Crystal & Symmetry & Case & experimental value & Functional & Remark & Result \\
\hline
MnFePd & I4mm & +1.2% shear strain between [001] and [100] & - & PBE & - & mean distance to the nearest neighbour 2.568 Å; shortest distance from Pd to its first shell of neighbours 2.647 Å; longest distance from Pd to its first shell of neighbours 2.722 Å \\
Hf1 Nb1 O8 Ti2 & P422 & -0.8% biaxial strain in the (100) plane & - & PBEsol & - & magnetic moment 0.08 μB/atom \\
Ge1 O4 Si1 & P321 & P321 order with 25% unlike pairs & - & r2SCAN & - & volume 16.7 Å³/atom \\
tetragonal CuMnAs & P4/nmm & +3% biaxial strain in the (001) plane, other dimensions held & - & PBE & - & mean distance to the nearest neighbour 2.500 Å; shortest distance from Mn to its first shell of neighbours 2.467 Å; longest distance from Mn to its first shell of neighbours 2.923 Å \\
Au2Ag3Zn3 & P4mm & - & - & PET-MAD-S 1.6 (machine-learned potential) & without LO-TO splitting & highest zone-center phonon 164 cm-1 \\
wurtzite AlN & P6$_{3}$mc & +1.6% uniaxial strain along [0001] & unstrained AlN (2H, P63mc): density = 3.26 g/cm³; unstrained AlN (hP4, P63mc): a = 3.11 Å & PBE & - & lattice constant a 3.127 Å; lattice constant c 5.108 Å; density 3.147 g/cm³; mean distance to the nearest neighbour 1.909 Å; shortest distance from N to its first shell of neighbours 1.909 Å; longest distance from N to its first shell of neighbours 1.932 Å \\
W2Mo & Fmmm & +3% uniaxial strain along [100], other dimensions held & - & EAM (force field) & - & energy relative to the unstrained cell 20.88 meV/atom; uniaxial stress, positive in tension 13.45 GPa \\
Li1 O3 Os1 & R$\bar{3}$c & +3% biaxial strain in the (10-10) plane & - & PET-MAD-S 1.6 (machine-learned potential) & - & energy relative to the unstrained cell 14.16 meV/atom; mean in-plane stress, positive in tension 7.739 GPa \\
Al2 As1 Sb1 & Pmn2$_{1}$ & -3% uniaxial strain along [010] & - & PBEsol & - & longest distance from Sb to its first shell of neighbours 2.641 Å; mean transverse strain 0.774 % \\
F4 Hg1 Zn1 & Cmmm & - & - & HSE06@PBE & - & theoretical smallest direct gap 3.531 eV \\
S1 Se2 Sn2 Te1 & - & 2D sheet & - & LDA & - & density of states within about 0.2 eV of the Fermi level 0.245 states/eV per atom \\
VCoSi & F-43m & +3% biaxial strain in the (001) plane & unstrained VCoSi (Pnma): volume = 12.23 Å³/atom (293 K, diffraction) & PBEsol & - & volume 13.3 Å³/atom \\
Cl4 Cs1 In1 & P4$_{2}$/nmc & -2.25% biaxial strain in the (001) plane & - & PBEsol & - & electron effective mass 0.57 m_e \\
C1 In2 N1 Ti4 & P$\bar{3}$m1 & -3% uniaxial strain along [11-20] & - & PBEsol & - & mean transverse strain 0.660 % \\
Sc7GaN8 & Cmmm & - & - & LDA & - & volume 10.7 Å³/atom \\
KLiH2Se2 & P-4m2 & - & - & MACE-MPA-0 (machine-learned potential) & - & lowest optical phonon at the zone centre (negative if imaginary) -135.6 cm⁻¹ \\
Ca2 Hf3 O9 Pb1 & P4/mmm & - & - & PBE & - & formation energy -3.03 eV/atom \\
Br6 Ca2 Pb1 & P$\bar{3}$m1 & - & - & PBEsol & doubtful: it includes the strain energy of another functional's geometry & formation energy -1.75 eV/atom \\
B1 In1 P2 & P$\bar{4}$m2 & - & - & PET-MAD-S 1.6 (machine-learned potential) & - & elastic constant C44 72.45 GPa \\
Zr2AlC MAX phase & P63/mmc & +1% uniaxial strain along [0001] & - & r2SCAN & - & volume 17.5 Å³/atom \\
Pd1 Ru1 Si4 & P4/mmm & - & - & PBE & - & density of states within about 0.2 eV of the Fermi level 0.363 states/eV per atom \\
Cr2 F5 O1 & C2 & - & - & PBE+U & - & lattice constant a 8.785 Å; lattice constant b 5.027 Å; lattice constant c 9.408 Å; β of the conventional cell 108.9 ° \\
Ge2 Hf1 O8 Zr1 & I$\bar{4}$ & +1.5% biaxial strain in the (001) plane & - & mBJ & - & theoretical smallest direct gap 5.411 eV \\
2H-WSe$_{2}$ & - & +2.4% biaxial strain in the (0001) plane & unstrained WSe2 (P63/mmc): volume = 20.15 Å³/atom (diffraction) & GFN1-xTB (tight binding) & - & volume 19.6 Å³/atom \\
As1 Ga4 Sb3 & Cm & at 2 GPa & - & PBEsol & - & volume 26.3 Å³/atom \\
Ge3 Si1 & P$\bar{6}$m2 & - & - & GFN1-xTB (tight binding) & doubtful: the gap is so narrow that the bands may be crossed or inverted & theoretical smallest direct gap 0.441 eV \\
Al1 Ga3 Sb4 & P3m1 & at 2 GPa & - & r2SCAN0 & - & theoretical smallest direct gap 1.700 eV \\
C2 Ga1 Sn1 & R$\bar{3}$m & at 7.5 GPa & - & PBEsol & - & density of states within about 0.2 eV of the Fermi level 0.452 states/eV per atom; mean Fermi velocity 6.434 10⁵ m/s \\
Cd2 S1 Se1 & P$\bar{4}$m2 & -0.75% biaxial strain in the (001) plane & - & PBE & without LO-TO splitting & highest zone-center phonon 240 cm-1 \\
Nb1 O6 Sr2 Ti1 & P4/mmm & at 4 GPa & - & WC & - & theoretical band gap 0.00 eV \\
Ba2 Fe1 Mn1 O6 & P4/mmm & +1% biaxial strain in the (001) plane & - & PBEsol & - & lattice constant a 3.926 Å; lattice constant c 7.713 Å; density 6.726 g/cm³; mean distance to the nearest neighbour 2.103 Å; shortest distance from Ba to its first shell of neighbours 2.751 Å; longest distance from Ba to its first shell of neighbours 2.776 Å \\
Ca1 O3 Os1 & I4/mcm & - & - & LDA & - & volume 11.2 Å³/atom \\